Computed values

Q: What does r2SCAN give for K2CoO2 (space group P212121)?
A: The mass per unit volume is 3.14 g/cm3 and the E_coh per atom is 3.74 eV/atom.

Task: estimate the r2SCAN+rVV10 result for Na₃Mn₄AgBi₄ (space group I4mm).
Answer: highest magnetic moment on any atom 4.20 Bohr magnetons, Js 0.00 T, Fermi-level spin polarization magnitude 0.0 % and FM stabilisation energy against the most favourable competing order -202 meV per magnetic atom

Task: estimate the r2SCAN result for Ga₂CrS₂Cl₂ (space group Cm).
Answer: formation energy per atom -1.0 eV/atom

Task: estimate the r2SCAN+rVV10 result for SrZrTe₃ (space group Pnma).
Answer: mass per unit volume 5.84 g/cm3, signed distance to the hull of all other phases (positive above) 57 meV atom⁻¹, E_coh per atom 4.48 eV/atom and density of states at the Fermi level 0.045 per eV per atom

Q: What does r2SCAN give for Na2MgGeS4 (space group I-4)?
A: The calculated Eg (direct) is 3.47 eV.

Task: estimate the r2SCAN result for YZnSi (space group I4₁md).
Answer: bulk modulus B0 94 GPa

Q: What does HSE06 give for Lu₃O₄F (space group R3̄m)?
A: The calculated bandgap energy is 5.3 eV.

Q: What does r2SCAN+rVV10 give for Co₂PtS₃ (space group P4̄m2)?
A: The formation energy per atom is -0.5 eV/atom.

Q: What does HSE06 give for Zr₃O₄S₂ (space group Imm2)?
A: The calculated bandgap energy is 3.4 eV.

Q: What does PBE give for HgMnF₆ (space group R3̄)?
A: The highest magnetic moment on any atom is 2.38 Bohr magnetons, the Js is 0.30 T and the FM stabilisation energy against the most favourable competing order is 1 meV per magnetic atom.

Task: estimate the HSE06 result for inverse perovskite Ca₃PbO.
Answer: calculated bandgap energy 0.4 eV

When B6P (R-3m) is measured, the formation enthalpy is -129.7 kJ/mol (298 K, from white phosphorus; uncertainty up to 25 kcal/mol; assumed Debye temperature used, vapour equilibrium).
Task: estimate the PBE result for B6P (space group R-3m).
Answer: formation energy per atom -0.3 eV/atom

Task: estimate the r2SCAN result for Ba₂Mn₂CuGaP₄ (space group P4̄m2).
Answer: net magnetic moment μ 0.0 μB per atom

Q: What does r2SCAN+U give for rhombohedral lanthanum cobalt manganite?
A: The mass per unit volume is 6.86 g/cm3 and the signed distance to the hull of all other phases (positive above) is -34 meV atom⁻¹.

Task: estimate the rev-vdW-DF2 result for AgCO₃ (space group Pmn2₁).
Answer: formation energy per atom -0.8 eV/atom

Experimentally, UB4 (P4/mbm) has a density of 9.425 g/cm³ (tetragonal, X-ray) and a cohesive energy of 6.36 eV per atom (tetragonal, atomization energy from thermochemical data at 298 K).
Q: What does PBE give for uranium tetraboride (space group P4/mbm)?
A: The mass per unit volume is 9.59 g/cm3, the signed distance to the hull of all other phases (positive above) is -86 meV atom⁻¹, the E_coh per atom is 6.76 eV/atom and the density of states at the Fermi level is 0.72 per eV per atom.

Task: estimate the DD-r2SCANH with spin-orbit coupling result for NbS₄ (space group P1̄).
Answer: lowest direct band-to-band transition energy minus band gap in DD-r2SCANH 0.04 eV

Task: estimate the r2SCAN+U result for Cs2NiF5 (space group P4/mmm).
Answer: formation energy per atom -2.6 eV/atom

Task: estimate the r2SCAN+U result for Sr₂LuWO₆ (space group C2/m).
Answer: formation energy per atom -3.2 eV/atom

As measured, MgS (Fm-3m) has a volume of 17.61 Å³/atom (diffraction).
Q: What does PBE give for rock-salt magnesium sulfide?
A: The volume is 18 Å³ per atom.

Task: estimate the r2SCAN+rVV10 result for WMoSi4N8 (space group P-6m2).
Answer: volume 10 Å³ per atom

Q: What does r2SCAN+U give for Mn₃Pd₂F₁₀ (space group P2₁/c)?
A: The net magnetic moment μ is 0.0 μB per atom.

Task: estimate the PBE result for TmSbTe (space group P4/nmm).
Answer: mass per unit volume 8.37 g/cm3, signed distance to the hull of all other phases (positive above) -24 meV atom⁻¹ and density of states at the Fermi level 0.25 per eV per atom

Task: estimate the r2SCAN result for LaCoC2 (space group Amm2).
Answer: bulk modulus B0 155 GPa

Task: estimate the HSE06 result for Cs₃VF₆ (space group I4/m).
Answer: calculated Eg (direct) 3.57 eV

Q: What does r2SCAN+U give for ZnCo₂O₃ (space group Cmc2₁)?
A: The highest magnetic moment on any atom is 2.47 Bohr magnetons, the Js is 0.00 T and the FM stabilisation energy against the most favourable competing order is -38 meV per magnetic atom.

Task: estimate the r2SCAN result for Mn₃Fe₄P (space group Im3̄m).
Answer: formation energy per atom 0.1 eV/atom

Task: estimate the PBE result for LaPtCuGe₂ (space group P4/nmm).
Answer: modulus of elasticity in shear 43.1 GPa and elastic modulus 114 GPa

Q: What does PBE give for thortveitite-type manganese pyrophosphate?
A: The highest magnetic moment on any atom is 4.15 Bohr magnetons, the Js is 0.00 T and the FM stabilisation energy against the most favourable competing order is -15 meV per magnetic atom.

Q: What does r2SCAN give for LiCoNi₂N (space group P4/mmm)?
A: The mass per unit volume is 6.36 g/cm3, the signed distance to the hull of all other phases (positive above) is 73 meV atom⁻¹, the E_coh per atom is 4.19 eV/atom and the density of states at the Fermi level is 0.55 per eV per atom.

Q: What does r2SCAN+U give for ZnFe₃O₄ (space group C2/c)?
A: The net magnetic moment μ is 0.0 μB per atom.

Task: estimate the r2SCAN+rVV10 result for NaRuWO₆ (space group R3).
Answer: net magnetic moment μ 0.0 μB per atom